LDA gives Ge incorporated on the Al sublattice (site 1 of 5) in Al5As4Sb in R3m, #160 (1-in-20 replacement) (remark: doubtful) a net spin magnetization integrated over the cell of 0.483 μ_B and a maximum site-projected spin moment of 0.085 μ_B.
GGA-PBEsol predicts that SiGe(010) in Imm2, #44 (H-terminated 17.8 Å slab) has a conduction band minimum below the vacuum level of 3.66 eV.
LDA gives Al2InSc2N5 in R-3m, #166 (remark: doubtful: it includes the strain energy of another functional's geometry) a heat of formation of -1.50 eV/atom.
GGA-PBEsol gives the (110) facet of NaC (disodium acetylide) in I41/acd, #142 (thickness t = 11.9 Å) a conduction band minimum below the vacuum level of 1.83 eV.
optB88-vdW predicts that diamond cubic elemental silicon in Fd-3m, #227 has a modulus of rigidity (Hill average) of 63.52 GPa, an E_Hill of 153.8 GPa, an elastic stiffness constant C11 of 153.2 GPa, an elastic stiffness constant C12 of 56.17 GPa, an elastic stiffness constant C44 of 76.07 GPa and a Poisson's ratio (Voigt–Reuss–Hill average) of 0.210. In the lab, it shows a shear modulus of 66.5 GPa, a Young's modulus of 160 GPa (diamond), a C11 of 166 GPa (single crystal, 300 K), a C12 of 64 GPa (single crystal, 300 K), a C44 of 79.2 GPa (diamond, single crystal) and a Poisson's ratio of 0.279.
PW91 gives Rh3Te4(001) in C2/m, #12 (thickness t = 11.8 Å) a density of states within about 0.2 eV of the Fermi energy of 0.742 states/eV per atom.
GGA-PBE predicts that In incorporated on the Li sublattice in HgLiNa in P-6m2, #187 (1-in-12 replacement) (remark: doubtful) has a substitution energy E_sub of -0.14 eV.
GGA-PBEsol predicts that a neutral As interstitial in YCuAs2 in P4/nmm (32-atom cell, from the pure elements) has an E_f of 3.19 eV.
SevenNet-0 (machine-learned potential) predicts that YAl2Si2 in P-3m1 has a mean atomic volume of 20.2 Å3/atom. When it is measured, the volume is 20.06 Å³/atom (diffraction).
r²SCAN+D3(BJ) gives a neutral Al vacancy in MgCuAl2 in Cmcm (32-atom cell) a density of states within about 0.4 eV of the Fermi energy of 0.288 states/eV per atom.
GGA-PBEsol predicts that Ga incorporated on the Si sublattice (site 5 of 9) in GeSi9 in R3m, #160 (1-in-36 replacement) has a substitution energy E_sub of 0.63 eV.
rSCAN gives Sb incorporated on the Zr sublattice in ZrHfSrBaO6 in I-4, #82 (1-in-4 replacement) (remark: doubtful: the moment doesn't fit the electron count, so bands are partly filled on this k-mesh) a calculated maximum gap around the Fermi energy of 2.588 eV and a calculated gap between the highest occupied and lowest unoccupied levels of 0.000 eV.
PBE+D3(BJ) gives Br substituting for Cl in rock-salt AgCl in Fm-3m (1 in 16) a calculated maximum gap around the Fermi energy of 0.846 eV and a calculated gap between the highest occupied and lowest unoccupied levels of 0.846 eV. Measurements on undoped AgCl (Fm-3m) find a band gap of 3.2 eV (indirect).
r²SCAN gives ZnHg2Te3(010) in Imm2, #44 (thickness t = 20.6 Å) a conduction band minimum below the vacuum level of 4.49 eV.
r²SCAN predicts that YB2C2 in P4/mbm, #127 has a K0 of 184 GPa. In experiments on it, the bulk modulus is 116 GPa (polycrystal).
r²SCAN gives the (100) facet of SiC (carborundum) in Pmma, #51 (thickness t = 7.5 Å) a WF of 4.67 eV. As measured, SiC (hexagonal, P63mc) has a work function of 4.4 eV (300 K).
LDA gives MoTiNH(11-20) in R3m, #160 (thickness t = 7.4 Å) a calculated band gap of 0.00 eV.
r²SCAN predicts that a neutral N vacancy in Zr3N4 (trizirconium tetranitride) in I41/amd, #141 (supercell of 28 atoms) has a calculated maximum gap around the Fermi energy of 0.740 eV and a calculated gap between the highest occupied and lowest unoccupied levels of 0.000 eV. Experimentally, undoped Zr3N4 (cubic Th3P4 type, I-43d) has a band gap of 1.6 eV (direct; spectroscopy combined with theory, soft X-ray spectroscopy).
r²SCAN gives Ge2BiSbTe5(010) in Cm, #8 (thickness t = 9.1 Å) a mean nearest-neighbour distance of 2.781 Å, a film thickness t from the outermost nuclear positions of 6.119 Å and a smallest interatomic separation of 2.684 Å.
MACE-MPA-0 (machine-learned potential) gives the (11-20) surface of SrInAl2Sb in P3m1 (9.0 Å film) a surface formation energy of 0.40 J m-2.
SevenNet-0 (machine-learned potential) gives CdSr(110) in Pm-3m, #221 (thickness t = 16.9 Å) a surface formation energy of 0.26 J m-2.
GGA-PBEsol predicts that SnSi3Ge4 in P-43m, #215 has a lattice constant a of 5.689 Å.
revPBE gives a freestanding sheet of Sn2ZrS6 a calculated maximum gap around the Fermi energy of 0.964 eV and a calculated gap between the highest occupied and lowest unoccupied levels of 0.964 eV.
GGA-PBE predicts that ScV4N5 in P4/mmm has a density of states within about 0.2 eV of the Fermi energy of 0.601 states/eV per atom.
PBE+D3(BJ) predicts that a neutral Te vacancy in Sb2Se2Te in R-3m, #166 (35-atom supercell, elemental reference states) has an E_f of 1.85 eV.
r²SCAN gives MgCaGe in F-43m, #216 an elastic stiffness constant C44 of 25.50 GPa, a Poisson's ratio (Voigt–Reuss–Hill average) of 0.214, a longitudinal sound velocity vl (polycrystalline) of 5.445 km s⁻¹, a speed of sound (shear waves, polycrystal) of 3.283 km s⁻¹ and a Debye temperature from elastic wave velocities of 366.1 K.
RPBE gives Mo substituting for Ta (site 3 of 3) in Ta5NbC6 in Pmmm (20% Mo) a density of states within about 0.4 eV of the Fermi energy of 0.381 states/eV per atom.
LDA predicts that H4MnO2Cl2 in C2/m, #12 (remark: not the ground state; doubtful: it includes the strain energy of another functional's geometry) has a heat of formation of -1.30 eV/atom. In experiments on it, the formation enthalpy is -261 kcal/mol (298 K).
GGA-PBEsol gives Al substituting for Si (site 4 of 4) in SnSi4C5 in R3m (1 in 16) a lattice constant a of 3.177 Å, a c-axis lattice parameter of 39.39 Å, a doped-site bond distance d_avg, averaged over the 4 nearest neighbours of 1.987 Å and a volume change per atom of 0.656 %.
GGA-PBE predicts that a slab cut parallel to the (110) plane of PdMg (approx. thickness 9 Å, Ca instead of the outermost Mg) has a WF of 2.86 eV.
SevenNet-l3i5+D3(BJ) (machine-learned potential) predicts that a neutral P vacancy in Ti2MgP2O10 in P21/c, #14 (30-atom supercell, elemental reference states) has an E_f of 12.57 eV.
PET-MAD-S 1.6 (machine-learned potential) predicts that Y3Ag3Pb2Si in P-62m has a modulus of rigidity (Hill average) of 41.67 GPa, an E_Hill of 105.9 GPa, an elastic stiffness constant C11 of 124.7 GPa, an elastic stiffness constant C12 of 52.47 GPa, an elastic stiffness constant C13 of 52.65 GPa and an elastic stiffness constant C33 of 127.6 GPa.